Volume: calculated and measured

### C10H9ClN2O (P-1)
| source | value | notes |
|---|---|---|
| r2SCAN+rVV10 | 9.62 Å³/atom | calculated |
| HSE06+D3 | 9.999 Å³/atom | calculated |
| expt. | 10.47 Å³/atom | 294 K, diffraction |

### CaMoO4 (I41/a)
| source | value | notes |
|---|---|---|
| PET-OMat-S+D3(BJ) (machine-learned potential) | 13.03 Å³/atom | calculated |
| PET-OMat-S (machine-learned potential) | 13.44 Å³/atom | calculated |
| r2SCAN meta-GGA | 12.95 Å³/atom | calculated |
| DFT-LDA | 12.15 Å³/atom | calculated |
| PET-OMAD-S (machine-learned potential) | 12.76 Å³/atom | calculated |
| expt. | 12.98 Å³/atom | diffraction |

### Cs2MnO4 (Pnma)
| source | value | notes |
|---|---|---|
| r2SCAN+U | 21.13 Å³/atom | calculated |
| expt. | 20.99 Å³/atom | diffraction |

### Pb2VO2F5 (P-1)
| source | value | notes |
|---|---|---|
| DFT (PBE) | 15.28 Å³/atom | calculated |
| r2SCAN meta-GGA | 14.43 Å³/atom | calculated |
| PBE+U | 15.26 Å³/atom | calculated |
| expt. | 14.36 Å³/atom | 100 K, diffraction |

### alpha-TiNBr
| source | value | notes |
|---|---|---|
| r2SCAN+D3 | 18.19 Å³/atom | calculated |
| r2SCAN+D4 | 18.45 Å³/atom | calculated |
| r2SCAN meta-GGA | 19.02 Å³/atom | calculated |
| PET-OMAD-S+D3(BJ) (machine-learned potential) | 17.02 Å³/atom | calculated |
| PBE+D2 | 18.37 Å³/atom | calculated |
| DFT-LDA | 17.31 Å³/atom | calculated |
| PBE+D3(BJ) | 18.07 Å³/atom | calculated |
| rev-vdW-DF2 | 18.34 Å³/atom | calculated |
| expt. | 18.26 Å³/atom | diffraction |

### Pu2Te4O11Cl2 (P-1)
| source | value | notes |
|---|---|---|
| r2SCAN+U | 18.68 Å³/atom | calculated |
| r2SCAN meta-GGA | 18.65 Å³/atom | calculated |
| expt. | 18.07 Å³/atom | 100 K, diffraction |

### Ni3Mo2O8(TeO3) (C2/m)
| source | value | notes |
|---|---|---|
| r2SCAN meta-GGA | 11.99 Å³/atom | calculated |
| r2SCAN+U | 12.14 Å³/atom | calculated |
| expt. | 12.08 Å³/atom | 293 K, diffraction |

### Li2C2 (Immm)
| source | value | notes |
|---|---|---|
| PBE+D3 | 11.5 Å³/atom | calculated |
| DFT (PBE) | 11.76 Å³/atom | calculated |
| DFT (PBEsol) | 11.39 Å³/atom | calculated |
| r2SCAN+rVV10 | 11.53 Å³/atom | calculated |
| MS1 | 11.49 Å³/atom | calculated |
| DFT-LDA | 10.92 Å³/atom | calculated |
| HSE06 hybrid DFT | 11.61 Å³/atom | calculated |
| r2SCAN meta-GGA | 11.66 Å³/atom | calculated |
| expt. | 11.99 Å³/atom | diffraction |

### C2H10BGa (P212121)
| source | value | notes |
|---|---|---|
| r2SCAN+rVV10 | 8.86 Å³/atom | calculated |
| expt. | 10.05 Å³/atom | 220 K, diffraction |

### C12H8O4 (P-1)
| source | value | notes |
|---|---|---|
| r2SCAN+rVV10 | 9.06 Å³/atom | calculated |
| expt. | 9.79 Å³/atom | diffraction |

### Ca2(BO3)Cl (P21/c)
| source | value | notes |
|---|---|---|
| r2SCAN meta-GGA | 14.88 Å³/atom | calculated |
| expt. | 14.96 Å³/atom | diffraction |

### C5H16Cl2MgO9P2 (P-1)
| source | value | notes |
|---|---|---|
| r2SCAN+rVV10 | 9.86 Å³/atom | calculated |
| expt. | 10.32 Å³/atom | 120 K, diffraction |